Calculated properties

formula; space group; system; method; remark; result; observed
CdZr2N; R-3m; on the lattice of MgZr2N; DFT-r2SCAN; -; "mean distance to the nearest neighbour 2.510 Å; mean distance from the Cd site to its 12 nearest neighbours 3.255 Å"; -
PdPtH6; No. 148; +0.8% biaxial strain in the (10-10) plane; TM; -; calculated band gap 0.00 eV; -
InSbO2; No. 166; -; DFT (LDA); -; lowest optical phonon at the zone centre (negative if imaginary) 75.15 cm⁻¹; -
In2GaTeSe2; No. 156; +1.6% uniaxial strain along [11-20]; PET-OMAD-S+D3(BJ) (machine-learned potential); without LO-TO splitting; highest zone-center phonon 255 cm⁻¹; -
BaMgO2; No. 152; -; WC; -; volume 17.0 Å³ per atom; -
AuGa7; No. 225; -; DFT-PBEsol; -; volume 17.4 Å³ per atom; -
ordered Zn0.25Cd0.25Hg0.5Te; No. 111; -; DFT-r2SCAN; -; formation energy -0.37 eV per atom; -
ordered NaCd0.5Zn1.5Al0.5Ga0.5Se4; No. 1; -; MACE-MPA-0 (machine-learned potential); -; "shear modulus (Hill average) 14.24 GPa; Young's modulus (Hill average) 38.29 GPa; Poisson's ratio (Hill average) 0.344; longitudinal speed of sound in a polycrystal 3.752 km/s; transverse speed of sound in a polycrystal 1.828 km/s; elastic Debye temperature 205.4 K"; -
TiIr; Cmmm; -; DFT-PBEsol; -; bulk modulus 246 GPa; -
InAl2B2As5; No. 160; -; DFT-PBEsol; -; lowest optical phonon at the zone centre (negative if imaginary) 34.96 cm⁻¹; -
Sb4O2S2TeSe; No. 8; -; HSE06+D3(BJ); -; calculated band gap 0.97 eV; -
Al3As2Sb; No. 156; at 2 GPa; DFT-PBEsol; -; "lowest optical phonon at the zone centre (negative if imaginary) 32.97 cm⁻¹; mean lattice thermal conductivity at 300 K 18.24 W/(m K); lattice thermal conductivity across the c axis at 300 K 22.18 W/(m K); mean lattice thermal conductivity at 300 K with a single isotope of each element 18.33 W/(m K)"; -
CaAl2Te4; P4/nbm; -; DFT (LDA); -; electron effective mass 0.24 electron masses; -
Zr2Nb2CN; No. 156; -; PET-MAD-S 1.6 (machine-learned potential); -; formation energy -0.88 eV per atom; -
cubic GaN; -; at 8 GPa; GFN1-xTB (tight binding); without LO-TO splitting; highest zone-center phonon 456 cm⁻¹; GaN (F-43m) at ambient pressure: highest zone-centre phonon = 552 cm⁻¹
Ra2SrBr6; No. 189; -; PET-MAD-S 1.6 (machine-learned potential); -; bulk modulus 31 GPa; -
Ca2Mg3Ga; R-3m; -; HSE03; -; calculated band gap 0.00 eV; -
Cs3AgTe; P63/m; -0.5% uniaxial strain along [0001]; DFT-PBEsol; -; "energy relative to the unstrained cell 0.119 meV/atom; uniaxial stress, positive in tension -0.141 GPa"; -
Ta9Sn2Pb; No. 12; -3.6% biaxial strain in the (100) plane; vdW-DF-cx; -; density of states within about 0.4 eV of the Fermi level 0.918 states/eV per atom; -
VNi5; Cmmm; -; DFT-PBEsol; -; lowest optical phonon at the zone centre (negative if imaginary) 183.0 cm⁻¹; -
Hf2NbRu2Cu; No. 99; -; WC; doubtful: it includes the strain energy of another functional's geometry; formation energy -0.41 eV per atom; -
Zr3Sc3Ru2Pd4; No. 139; +0.8% biaxial strain in the (110) plane; DFT-PBEsol; without LO-TO splitting; highest zone-center phonon 257 cm⁻¹; -
ordered Mg0.4Hg0.2Zn0.4Se; No. 160; -; r2SCAN+D3(BJ); doubtful: it includes the strain energy of another functional's geometry; formation energy -0.93 eV per atom; -
ordered LiInSe1.5Te0.5; No. 5; -; DFT-r2SCAN; -; "lattice constant a 13.36 Å; lattice constant b 6.069 Å; lattice constant c 6.173 Å; density 4.514 g/cm³; mean distance to the nearest neighbour 2.596 Å; β of the conventional cell 116.7 °"; -
RbKPb2S3; No. 8; -; WC; -; formation energy -0.77 eV per atom; -
ordered ZnS0.6Te0.4; No. 5; -; DFT-r2SCAN; -; "hole mass (harmonic mean over directions) 0.380 m_e; highest zone-centre vibration of the computed cell 309.4 cm⁻¹"; -
In6NP4As; No. 156; -; DFT-r2SCAN; -; volume 24.4 Å³ per atom; -
TiMo2SiC2; No. 194; -; DFT-HSE06; -; formation energy -0.48 eV per atom; -
Hf2V3Co; No. 166; +2% uniaxial strain along [11-20], other dimensions held; SevenNet-0 (machine-learned potential); without LO-TO splitting; highest zone-center phonon 231 cm⁻¹; -
Ti5Ga; No. 65; +2% uniaxial strain along [001]; DFT-r2SCAN; -; density of states within about 0.2 eV of the Fermi level 1.218 states/eV per atom; -
YVO4; No. 141; -; DFT-PBEsol; -; "lowest optical phonon at the zone centre (negative if imaginary) 88.90 cm⁻¹; mean electronic relative permittivity 4.302; long-wavelength refractive index (mean over directions) 2.074; birefringence (extraordinary less ordinary index) 0.209"; refractive index = 2.1 (tetragonal, single crystal, average index), size of the birefringence = 0.2225 (single crystal, at 633 nm, 298 K)
ScPt2Ga; No. 194; -; DFT-HSE06; -; density of states within about 0.2 eV of the Fermi level 0.500 states/eV per atom; -